Computed values

Sn5Ge2Si3 in Imm2 (-1.6% biaxial strain in the (100) plane) was studied in DFT-LDA, where its DOS within ~0.2 eV of EF equals 0.128 states/eV per atom, its E_strained − E_unstrained equals 3.849 meV atom⁻¹ and its avg. in-plane stress (+ = tension) equals -1.403 GPa. MgZn3Te4 in P-43m was studied in DD-RSH-CAM, where its calculated electronic band gap equals 2.71 eV. In experiments on MgZn3Te4 (alloy, F-43m), the band gap is 2.4 eV (UV-vis-NIR transmittance). Within r2SCAN meta-GGA, monoclinic K3NaN4Cl2 in Cm is found to have a ΔHf of -0.94 eV/atom. Within HSE12s, orthorhombic AlSc2In in Pmmm (constrained to the MgSc2In lattice) is found to have a DOS within ~0.2 eV of EF of 0.631 states/eV per atom and an average Fermi velocity of 3.966 10⁵ m/s.